{"formula": "BaBO₃", "sg": "P1, triclinic", "case": "P = 1.5 GPa", "xc": "r²SCAN", "remark": "doubtful: two programs disagree under PBEsol", "volume [Å3/atom]": 14.9}
{"formula": "WRe3S6Te2", "sg": "P3m1", "xc": "GGA-PBEsol", "magnetic moment [μB per atom]": 0.04}
{"formula": "Sc-Rh-Ni-Cd compound ScRhNiCd", "sg": "F4̄3m, cubic", "xc": "GGA-PBEsol", "volume [Å3/atom]": 15.4}
{"formula": "Zr-Nb-Mo compound ZrNb₂Mo", "sg": "P4/mmm, tetragonal", "xc": "PET-OMat-S (machine-learned potential)", "shear modulus (VRH average) [GPa]": 35.46, "Young's modulus (Voigt–Reuss–Hill average) [GPa]": 98.14, "stiffness matrix element C11 [GPa]": 245.9, "stiffness matrix element C12 [GPa]": 112.2, "stiffness matrix element C13 [GPa]": 91.34, "stiffness matrix element C33 [GPa]": 197.9}
{"formula": "Nb-Mn-Cd compound NbMn₄Cd", "sg": "F4̄3m, cubic", "xc": "LDA", "remark": "doubtful", "volume [Å3/atom]": 12.5}
{"formula": "Sr-Cu-In compound SrCu₄In", "sg": "F4̄3m, cubic", "case": "cell parameters taken from CaCu₄In", "xc": "GGA-PBEsol", "ρ(300 K) [uOhm cm]": 14.7}
{"formula": "La-Ta-Nb-Pt compound LaTaNbPt₂", "sg": "I4̄m2, tetragonal", "xc": "HSE", "calculated band gap [eV]": 0.00}
{"formula": "AlN (aluminium nitride)", "sg": "Fm3̄m, cubic", "xc": "GGA-PBEsol", "volume [Å3/atom]": 8.3, "observed": "AlN (P63mc): volume = 10.43 Å³/atom (diffraction)"}
{"formula": "magnesium titanium nitride (MgTiN₂)", "sg": "R3̄m, rhombohedral", "case": "biaxially strained by +2% in the (0001) plane", "xc": "revM06", "calculated band gap [eV]": 3.17}
{"formula": "calcium platinum nitride (CaPtN)", "sg": "P4₂/mmc, tetragonal", "xc": "HSE", "remark": "without LO-TO splitting", "highest-frequency Γ mode without LO–TO splitting [cm-1]": 895}
{"formula": "tantalum cadmium chloride (Ta₂CdCl₆)", "sg": "C2/m, monoclinic", "case": "cell parameters taken from V₂CdCl₆", "xc": "LDA", "mean density of states in a window of roughly ±0.2 eV centred on EF [states/eV per atom]": 0.350}
{"formula": "CaF2-type iron disilicide", "case": "under biaxial strain of +1% in the (111) plane, other dimensions fixed", "xc": "r2SCAN-L", "mean density of states in a window of roughly ±0.2 eV centred on EF [states/eV per atom]": 0.904, "Fermi-surface average of vF [10⁵ m/s]": 3.955, "strain energy [meV/atom]": 2.730, "half-trace of the in-plane stress tensor (compression negative) [GPa]": 3.741}
{"formula": "Ti-Au-Cu compound TiAu₂Cu", "sg": "P4mm, tetragonal", "xc": "LDA", "mean density of states in a window of roughly ±0.2 eV centred on EF [states/eV per atom]": 0.956, "Fermi-surface average of vF [10⁵ m/s]": 1.975, "spin polarization near the Fermi level [%]": 9.99, "highest spin magnetic moment among all atomic sites [Bohr magnetons]": 0.217}
{"formula": "MoP₂ (molybdenum diphosphide)", "sg": "Fd3̄m, cubic", "xc": "PET-MAD-S 1.6 (machine-learned potential)", "E_form [eV atom⁻¹]": 0.58}
{"formula": "SnGe₄C", "sg": "Imm2, orthorhombic", "case": "P = 3 GPa", "xc": "r²SCAN", "minimum optical phonon frequency ω_min at the Γ point (imaginary modes negative) [cm-1]": 55.49}
{"formula": "Ca2SrI6", "sg": "P-62m", "xc": "r²SCAN", "volume [Å3/atom]": 36.8}